Calculated properties

DFT (PBE) run on rock-salt niobium monocarbide finished: density of electronic states g(E) within roughly 0.2 eV on either side of the Fermi level = 0.372 states/eV per atom, Fermi velocity averaged over the Fermi surface = 8.019 10⁵ m/s, Voigt–Reuss–Hill shear modulus = 202.2 GPa, Young's modulus (Voigt–Reuss–Hill average) = 495.9 GPa, C11 = 664.1 GPa, C12 = 121.0 GPa [observed: shear modulus = 188 GPa (B1, 300 K), Young's modulus = 580 GPa, C11 = 620 GPa (rock salt, single crystal), C12 = 200 GPa (rock salt, single crystal)]
GFN1-xTB (tight binding) run on rock-salt aluminum arsenide (#225) finished: bulk modulus = 90 GPa [observed: AlAs (zincblende, F-43m): bulk modulus = 74 GPa]
DFT (LDA) run on SiSbCl (#156) finished: Fermi velocity averaged over the Fermi surface = 4.453 10⁵ m/s
PET-OMAD-S (machine-learned potential) run on Ti₃Mo₃Ge₅ (#8) finished: softest optical mode frequency at q = 0 (negative if unstable) = 21.21 1/cm
SevenNet-0 (machine-learned potential) run on WPtO₄ (#65) (remark: doubtful: it relaxed to a cell whose proportions differ from the given one's by over 8%) finished: softest optical mode frequency at q = 0 (negative if unstable) = 99.06 1/cm
PBE+D4 run on MgZnF₄ (#65), biaxial ε∥ = -0.75%, (001) plane finished: computed direct band gap = 4.817 eV
SCAN run on PbGe5C2 (P3m1), at 16 GPa finished: V/N = 15.5 Å³ per atom
DFT (r2SCAN) run on Ag₂V₃S₆Te (#189) finished: V/N = 17.7 Å³ per atom [observed: volume = 17.74 Å³/atom (293 K, diffraction)]
DFT (PBEsol) run on natrite (sodium carbonate), +1% strain applied along the [001] axis (remark: without LO-TO splitting) finished: highest Γ-point phonon frequency = 1438 1/cm [observed: Na2CO3 (C2/m): highest zone-centre phonon = 1425 cm⁻¹ (film, 80 K, infrared absorption)]
DFT (PBE) run on baddeleyite-type hafnia (remark: doubtful) finished: hole effective mass (harmonic mean over directions) = 2.381 m_0
DFT (PBE) run on La₂YLuO₆ (#6) finished: computed energy band gap = 4.08 eV
DFT (r2SCAN) run on Mg₂Zn₃S₄Se (#160), lattice fixed to that of Cd₂Zn₃S₄Se finished: static εr = 8.5